Calculations on cristobalite-like GeSe₂ [I-42d] (gap: HSE06, wavelength: 589, thickness: 500) with r²SCAN+rVV10 with independent particles and HSE06's gap yield a polarization anisotropy of the absorption onset of 0.22 eV, an α(589 nm) of 0.00 per μm, a theoretical maximum solar cell efficiency for a film 500 nm thick of 5.8 % and an independent-particle electronic dielectric constant of 7.14.
Calculations on As4 Cd1 In2 Si1 [I-42m] with r²SCAN+rVV10 yield a formation energy of -0.3 eV/atom.
With HSE06 hybrid DFT, we obtain for Sc1 Se2 Tl1 [R-3m] a computed Eg (direct) of 1.94 eV.
Calculations on Hf1 N1 Ti3 [Pmn2₁] with r2SCAN meta-GGA yield a density ρ of 7.18 g/cc, an energy above the convex hull of competing phases of 53 meV per atom, an energy of cohesion of 5.88 eV/atom and a density of states at the Fermi level of 0.59 per eV per atom.
Calculations on I2 Sn1 Sr3 [Fddd] with r²SCAN+rVV10 yield a modulus of elasticity in shear of 13 GPa and a Young's modulus of 32 GPa.
With r²SCAN+rVV10 with the gap of HSE06, with independent particles, we obtain for LiZrRhSn [F-43m] a n_max at 1550 nm of 4.08.
With r²SCAN+rVV10, we obtain for Fe1 Mo1 Si1 [F-43m] a density ρ of 7.22 g/cc, an energy above the convex hull of competing phases of 129 meV per atom and an energy of cohesion of 5.47 eV/atom.
Calculations on As3 Ge1 Mn2 [Imm2] with r2SCAN meta-GGA yield a site magnetic moment (max.) of 3.98 μ_B, a spontaneous magnetization of 0.00 T, a magnitude of the spin polarization at the Fermi level of 0.00 % and a FM stabilisation energy against the most favourable competing order of -16 meV per magnetic atom.
With DFT (PBEsol), we obtain for Au6 Cd1 Y2 [I4/mmm] a modulus of elasticity in shear of 31 GPa and a Young's modulus of 85 GPa.
With r2SCAN meta-GGA, we obtain for Bi3 Br1 S4 [C2/m] a net spin moment of 0.0 μB/atom.
Calculations on MgAlCrO4 [Imma] with r²SCAN+U yield a modulus of elasticity in shear of 94 GPa and a Young's modulus of 242 GPa.
Calculations on orthorhombic PdSe2 [Pbca] with r²SCAN+rVV10 yield a net spin moment of 0.0 μB/atom.
Calculations on Fe2 Si1 Ta1 [Fm-3m] with r2SCAN meta-GGA yield a site magnetic moment (max.) of 1.34 μ_B, a spontaneous magnetization of 0.00 T, a magnitude of the spin polarization at the Fermi level of 0.00 % and a FM stabilisation energy against the most favourable competing order of -93 meV per magnetic atom.
With r²SCAN+rVV10, we obtain for Ag2CuPO4 [P1] a bulk modulus B of 86 GPa.
With r2SCAN meta-GGA, we obtain for Cu1 Rh1 Te2 [P-3m1] a net spin moment of 0.0 μB/atom.
Calculations on As1 Hg1 I1 Zn1 [Pna2₁] with r²SCAN+rVV10 yield a volume per atom of 30 A^3/atom.
With r2SCAN meta-GGA, we obtain for Sc2SiS [Cmcm] a density ρ of 3.48 g/cc, an energy above the convex hull of competing phases of 0 meV per atom, an energy of cohesion of 5.42 eV/atom and a density of states at the Fermi level of 0.44 per eV per atom.
Calculations on Fe16 Mn4 Y1 Zr3 [P-43m] with phonons alone in PBEsol, with the spins held in order, at 300 K (remark: relaxed again to a volume 8% smaller than its try's) yield a phonon contribution to the electrical resistivity at room temperature of 29.55 μΩ cm and a phonon-limited electron MFP at room temperature of 5.6 nm.
Calculations on the (111) surface plane of Fe1 Mo8 Ta1 [P4/m] with r2SCAN meta-GGA yield a surface energy of 3.2 J m-2.
Calculations on alpha-BiB₃O₆ with HSE06 with spin-orbit coupling yield a proportion of conduction band edge spin polarization along one axis, HSE06 hybrid functional of 58 %, a HSE06 spin-splitting energy ΔE at the CBM of 191 meV, an Eg (HSE06+SOC) of 4.85 eV, a HSE06 VB-edge uniaxial spin fraction of 99 %, a HSE06 spin-splitting energy ΔE at the VBM of 61 meV and a linear spin-splitting coefficient at the valence band maximum (HSE06) of 0.45 eV Å. In the lab, it shows a band gap of 4.55 eV (single crystal).
With r2SCAN meta-GGA, we obtain for Sc4HfN5 [Immm] a bulk modulus B of 226 GPa.
With perturbation theory (r²SCAN), we obtain for monoclinic GaTe [C2/m] an ion-clamped dielectric constant passed to AMSET of 8.7.
Calculations on ordered K₁.₅Na₁.₅Bi [P4/nmm] with r²SCAN+rVV10, at 300 K with vibrations yield a mean atomic volume at room temperature (r²SCAN, lattice vibrations included) of 33.13 A^3/atom.
With HSE06 hybrid DFT, we obtain for Al2 Fe1 N3 [I-4m2] a computed electronic band gap of 2.9 eV.